Computed values

Lead on the indium site (site 2 of 3) in Sc5In3N8 (space group P4mm, No. 99) (8.33% Pb doping) was studied in HSE06 (remark: doubtful: a missing or small moment may come from starting with too little spin, or none), where its calculated widest gap near the Fermi level equals 0.963 eV, its calculated gap between filled and empty levels equals 0.000 eV, its net spin moment of the cell equals 0.000 μB and its largest spin moment on one atom equals 0.000 μB. Within HSE06, WMo3Se6Te2 (space group Cm, No. 8) is found to have a calculated widest gap near the Fermi level of 1.253 eV and a calculated gap between filled and empty levels of 1.253 eV. Al substituting for Bi in Ba2BiTaO6 (space group R-3) (1 in 4) was studied in HSE06, where its calculated widest gap near the Fermi level equals 3.859 eV and its calculated gap between filled and empty levels equals 3.859 eV. In experiments on Ba2BiTaO6 (R-3), the band gap is 3.2 eV (film, 40 nm, optical absorption). Within HSE06, a neutral carbon-site vacancy in dolomite-type CaCoC2O6 (40-atom host supercell) is found to have a calculated widest gap near the Fermi level of 2.244 eV, a calculated gap between filled and empty levels of 0.254 eV, a net spin moment of the cell of 14 μB and a largest spin moment on one atom of 2.846 μB.